Calculated properties

YPdAsP [P4/nmm, no. 129] was studied in DFT (PBEsol), where its heat of formation equals -0.99 eV/atom.

Within PET-OMAD-S (machine-learned potential), Nb2Mo2C3 [R3m] (4 + 4 superlattice) is found to have a Hill-averaged shear modulus GH of 105.2 GPa, an aggregate Young's modulus Y (VRH) of 277.1 GPa, a Voigt-Reuss-Hill Poisson ratio ν_VRH of 0.317, a polycrystalline longitudinal elastic wave velocity vl of 6.837 km/s, a polycrystalline transverse sound velocity of 3.537 km/s and a Debye characteristic temperature from elastic data of 519.6 K.

Within DFT-LDA, Ta₂Mo₂CoIrRh₂ [Pmmm, no. 47] (1/1 SL) (remark: doubtful: it includes the strain energy of another functional's geometry) is found to have a heat of formation of -0.30 eV/atom.

Ba2Ca2Mg3Cd [Fmmm] (1 + 1 superlattice) was studied in DFT (r2SCAN), where its cell volume per atom equals 35.3 Å3/atom.

Within hybrid DFT (HSE06), CrWB₈ [Pmn2₁, no. 31] (2/2 SL) (remark: doubtful: it includes the strain energy of another functional's geometry) is found to have a heat of formation of -0.10 eV/atom.

VRu2Zn [Fm-3m] was studied in TM, where its density of electronic states g(E) within roughly 0.4 eV on either side of the Fermi level equals 0.818 states/eV per atom.

Within DFT (r2SCAN), Cr2TiTe2Se2 [P21/m] (2 + 2 superlattice) is found to have a heat of formation of -0.79 eV/atom.

A 2D sheet of CdBr₂ (two monolayers in the same orientation, bromine above bromine) was studied in r²SCAN+D3(BJ), where its cell parameter a equals 3.983 Å, its avg. NN distance rNN equals 2.788 Å, its thickness d from the bottommost to the topmost atom equals 10.14 Å and its distance between the centres of the two layers equals 6.989 Å.

Ta₆FeRu [Amm2, no. 38] (1/1 SL) was studied in optB86b-vdW, where its density of electronic states g(E) within roughly 0.4 eV on either side of the Fermi level equals 0.724 states/eV per atom.

Within DFT (PBEsol), Nb₂Co₄AlGa [P4/mmm, no. 123] (1/1 SL) is found to have a heat of formation of -0.40 eV/atom.

La2TeSO2 [C2/m] (4 + 4 superlattice) was studied in SevenNet-l3i5 (machine-learned potential), where its cell volume per atom equals 21.6 Å3/atom.

Within hybrid DFT (HSE06), low cristobalite (SiO₂) is found to have a cell volume per atom of 15.2 Å3/atom. In the lab, it shows a volume of 14.35 Å³/atom (diffraction).

NiAs-type AlAs [P63/mmc] was studied in hybrid DFT (HSE06), where its calculated energy band gap equals 0.00 eV. Experiment gives AlAs (F-43m) a band gap of 2.16 eV (298 K).

Within DFT-LDA, Pd₄AgAuSn₂ [P4/mmm, no. 123] (1/1 SL) is found to have a density of electronic states g(E) within roughly 0.4 eV on either side of the Fermi level of 0.409 states/eV per atom.

UCo₂Ni₂Sn [Imm2, no. 44] (1/1 SL) was studied in PET-OMat-S (machine-learned potential), where its heat of formation equals -0.19 eV/atom.

Within DFT (r2SCAN), Hf₄GaGe [P4/nbm, no. 125] (1/1 SL) is found to have a heat of formation of -0.61 eV/atom.

TiCo [Pm-3m] was studied in AM05, where its density of electronic states g(E) within roughly 0.4 eV on either side of the Fermi level equals 1.257 states/eV per atom, its spin polarization near the Fermi level equals 4.22 % and its maximum spin magnetic moment on a single atom equals 0.409 Bohr magnetons.

ZnSiAsP [P-4, no. 81] (2/2 SL) was studied in DFT (PBEsol), where its reciprocal of the direction-averaged inverse hole effective mass equals 0.232 m_0.

Li3AgH4S4 [P2] was studied in PET-OMat-S (machine-learned potential), where its K0 equals 23 GPa.

Within WC, Al₂Te₃ [I4₁md, no. 109] is found to have a me* of 0.38 m_0.

Within MACE-MPA-0 (machine-learned potential), TiPtIn [P6₃/mmc, no. 194] is found to have a heat of formation of -0.55 eV/atom.

Within hybrid DFT (HSE06), Ni₂Ga₂Al [P-3m1, no. 164] is found to have a calculated energy band gap of 0.00 eV.

ordered Ba₂Zn₀.₅Cd₀.₅ [P4/mmm, no. 123] (1/1 SL) was studied in r²SCAN+D4, where its density of electronic states g(E) within roughly 0.4 eV on either side of the Fermi level equals 0.939 states/eV per atom.

Within PBE0@PBE, LaCN₂Cl [P2₁/m, no. 11] is found to have a calculated energy band gap of 6.17 eV.

Within SevenNet-l3i5 (machine-learned potential), Al₂Ga₂Se₃STe₂ [Cm, no. 8] (1/1 SL) is found to have a Hill-averaged shear modulus GH of 11.91 GPa, an aggregate Young's modulus Y (VRH) of 30.65 GPa, a max. Γ phonon freq. (computed cell) of 407.5 cm^-1, a Voigt-Reuss-Hill Poisson ratio ν_VRH of 0.286, a polycrystalline longitudinal elastic wave velocity vl of 3.132 km/s and a polycrystalline transverse sound velocity of 1.714 km/s.

Within SevenNet-0 (machine-learned potential), Mo₂RhCo [Pmmn, no. 59] is found to have a K0 of 266 GPa.

Within TASK, KNaCu₂TeSe [P3m1, no. 156] (1/1 SL) is found to have a reciprocal of the direction-averaged inverse hole effective mass of 0.265 m_0.

Within r²SCAN+D3(BJ), GaBiSe [C2/m] is found to have a reciprocal of the direction-averaged inverse hole effective mass of 0.193 m_0.

Within HSE06+D3(BJ), NbS₂ [P6₃/mmc, no. 194] is found to have a heat of formation of -1.26 eV/atom. In the lab, NbS2 (phase not stated) shows a formation enthalpy of -356 kJ/mol (298.15 K).

MnCoPtAl [F-43m, no. 216] was studied in DFT (PBEsol), where its cell volume per atom equals 12.9 Å3/atom.

Within r²SCAN-L, Sc₄RuCuAgGa [R3m, no. 160] (1/1 SL) (remark: doubtful: it includes the strain energy of another functional's geometry) is found to have a heat of formation of -0.46 eV/atom.

Within mBJ, Sc2SeSF2 [P4mm] (1 + 1 superlattice) is found to have a reciprocal of the direction-averaged inverse hole effective mass of 0.582 m_0.